γ-nickel(II) orthosilicate
functional: PBEsol+U
largest spin moment on one atom: 1.732 μB
expt.: Ni2SiO4 (Pnma): ordered moment = 2.08 μB (for Ni, 2 K, neutron powder diffraction)

YTi2Ir2, (100) film, about 8 Å thick (on the ordered crystal's own axes), with Pt for the outermost Ir
functional: DFT-PBEsol
density of states within about 0.2 eV of the Fermi level: 1.166 states/eV per atom
spin polarisation near the Fermi level: -0.02 %
largest spin moment on one atom: 0.293 μB

hexagonal V4ZnC2S (space group P-6m2), neutral Zn-site vacancy, 32-atom supercell, elemental reference states
functional: DFT-HSE06
remark: doubtful: it includes the strain energy of another functional's geometry
defect formation energy: 2.36 eV

rhombohedral Ba2AuP (space group R3m)
functional: DFT-PBEsol
elastic constant C33: 46.09 GPa
elastic constant C44: 16.91 GPa
Poisson's ratio (Hill average): 0.296
longitudinal speed of sound in a polycrystal: 2.811 km/s
transverse speed of sound in a polycrystal: 1.514 km/s
elastic Debye temperature: 154.1 K

monoclinic Hf3VS2Se6 (space group Cm), neutral S-site vacancy (next to 1 Hf and 2 V), 36 atoms/cell
functional: rVV10
density of states within about 0.4 eV of the Fermi level: 0.261 states/eV per atom
spin polarisation near the Fermi level: 67.71 %
net spin moment of the cell: 5 μB
largest spin moment on one atom: 1.744 μB

orthorhombic Mg2Zn5O7 (space group Imm2), Zn-site Hg (site 1 of 3), 1 of 10 replaced
functional: PET-OMat-S (machine-learned potential)
substitution energy: 2.81 eV

tetragonal CaZrIr4Si4 (space group P4/mmm), Si-site Bi (site 2 of 2), 1 of 16 replaced
functional: DFT (LDA)
remark: doubtful: it includes the strain energy of another functional's geometry
substitution energy: 3.40 eV

tetragonal zinc carbodiimide (ZnCN2) (space group I-42d), (110) face, 12.4 Å thick film
functional: DFT-HSE06
ionization potential: 6.92 eV